Q: What does PBEsol give for thallium lead triiodide (TlPbI3) in Cmcm (strained +3% in shear between [001] and [100])?
A: The directional harmonic mean hole mass ⟨1/m_h*⟩⁻¹ is 0.818 mₑ.

Task: estimate the PBE result for double perovskite strontium copper tungstate (uniaxial [100] strain of -1.5%).
Answer: maximum local spin moment 0.537 μB, E(ε) − E(0) 1.171 meV/atom and tension-positive uniaxial stress -2.213 GPa
In the lab, unstrained Sr2CuWO6 (I4/m) shows an ordered moment of 0.57 μB (for Cu, 3 K, high-flux neutron powder diffraction).

Q: What does PBE give for Ti2SiGe in Pmmm (-2.4% biaxial strain parallel to (100)) (remark: without LO-TO splitting)?
A: The ω_max(Γ) is 356 cm-1.

Q: What does PBEsol give for zinc-blende ZnSe in F-43m (-3% biaxial strain in the (001) plane)?
A: The lowest optical-branch frequency at the BZ center (negative for an imaginary mode) is 216.2 cm-1.

Q: What does PBEsol give for ZnLu2S4 in Fd-3m?
A: The bulk modulus K is 78 GPa.

Q: What does PBEsol give for Hf2TiNiSi8 in Pm (+3% biaxial strain in the (001) plane)?
A: The a is 7.168 angstrom, the unit-cell edge length b is 3.671 angstrom, the cell parameter along the c axis is 7.373 angstrom, the volumetric mass density is 6.219 g/cm3, the nearest-neighbor distance averaged over all atoms is 2.444 angstrom and the shortest Ni–neighbor distance in the first coordination shell is 2.251 angstrom.

Q: What does revPBE give for VInP2I2 in P-6m2?
A: The computed energy band gap is 0.00 eV.

Task: estimate the PBEsol result for AlTi4SiC2 in Pm.
Answer: electronic density of states near the Fermi level (within about 0.2 eV) 0.438 states/eV per atom

Task: estimate the PBEsol result for MgInSe2I in P2/m (remark: doubtful).
Answer: low-frequency dielectric constant 20.1

Q: What does PBE+D3(BJ) give for GaInNAs in R3m?
A: The E_form is -0.07 eV/atom.

Task: estimate the PBE+D3(BJ) result for In3SbS2Se4 in Cm (uniaxial [100] strain of +1.5%).
Answer: longest In bond length in the first coordination shell 3.071 angstrom and average lateral strain -0.378 %

Q: What does PET-OMat-S (machine-learned potential) give for CuNaRbBr4 in I-4m2?
A: The cell volume per atom is 38.2 Å^3/atom.